DFT results

Q: What does optB88-vdW give for V$_{\mathrm{Ni}}^{0}$ in Ti$_3$Pt$_2$NiSi$_3$ (P3m1) (36-atom supercell, elemental reference states) (remark: doubtful: it includes the strain energy of another functional's geometry)?
A: The E$_f$ is 2.25 eV.

Task: estimate the optB88-vdW result for O$_{\mathrm{S}}$ in Ag$_2$CdSiS$_2$Se$_2$ (Fmm2) (substituted fraction x = 1/8).
Answer: computed occupied-unoccupied gap 0.160 eV

Task: estimate the SCAN+rVV10 result for zircon-type LuVO$_4$.
Answer: E$_{form}$ -3.33 eV atom⁻¹

Task: estimate the DFT (PBEsol) result for double perovskite Ba$_2$NiMoO$_6$ (Fm$\bar{3}$m).
Answer: VRH shear modulus G 74.83 GPa, E$_{VRH}$ 192.1 GPa, stiffness matrix element C11 227.5 GPa, stiffness matrix element C12 107.9 GPa, stiffness matrix element C44 86.94 GPa and maximum atom-resolved spin moment 1.561 μ_B
In the lab, Ba2NiMoO6 (Fm-3m) shows an ordered moment of 2.04 μB (for Ni, neutron powder diffraction).

Q: What does hybrid DFT (HSE06) give for Ga$_{\mathrm{In}}$ in InPS$_2$Se$_2$ (P1) (substituted fraction x = 1/6)?
A: The computed largest E$_g$ near the Fermi energy is 2.895 eV and the computed occupied-unoccupied gap is 2.895 eV.

Q: What does MACE-MPA-0 (machine-learned potential) give for KIrTe2 (C2/m)?
A: The cell volume per atom is 28.6 A^3/atom.

Q: What does DFT-LDA give for Sn$_2$SSe (Pmc2$_1$) (remark: doubtful: it includes the strain energy of another functional's geometry)?
A: The E$_{form}$ is -0.47 eV atom⁻¹.

Q: What does HSE06@PBE give for V$_{\mathrm{O}}^{0}$ in GeO$_2$ (I$\bar{4}$2d) (supercell of 24 atoms)?
A: The computed largest E$_g$ near the Fermi energy is 5.297 eV and the computed occupied-unoccupied gap is 5.297 eV.
In experiments on undoped GeO2 (rutile, P42/mnm), the band gap is 4.68 eV.

Q: What does hybrid DFT (HSE06) give for Rh$_3$Pt(0001) (P6$_3$/mmc) (6.6-Å-thick slab)?
A: The computed energy band gap is 0.00 eV.

Task: estimate the WC result for the (100) surface of SrMg2In6 (Immm) (6.7 Å film) (remark: doubtful: it includes the strain energy of another functional's geometry).
Answer: surface energy 0.74 J/m2

Q: What does DFT (PBEsol) give for Co$_5$InAl$_4$(101) (P4/mmm) (5.6-Å-thick slab)?
A: The surface energy is 2.61 J/m2.

Q: What does DFT (r2SCAN) give for N$_{\mathrm{O}}$ in RbYbO$_2$ (R$\bar{3}$m) (substituted fraction x = 1/14) (remark: doubtful)?
A: The DOS within ~0.4 eV of E$_F$ is 2.026 states/eV per atom.

Q: What does PBEsol0 give for ZnSe (C2)?
A: The computed energy band gap is 2.01 eV.
Experiment gives ZnSe (F-43m) a band gap of 2.7 eV (p-type).

Task: estimate the PET-OMat-S (machine-learned potential) result for Ga$_2$BP$_3$ (Cm).
Answer: Debye temperature from elastic constants 522.1 K

Task: estimate the WC result for ScZr$_3$O (Pm$\bar{3}$m).
Answer: DOS within ~0.4 eV of E$_F$ 0.999 states/eV per atom

Task: estimate the N12-SX result for the (100) surface of Rb2HgGeSe4 (I-4) (15.5 Å film).
Answer: ionization potential 5.62 eV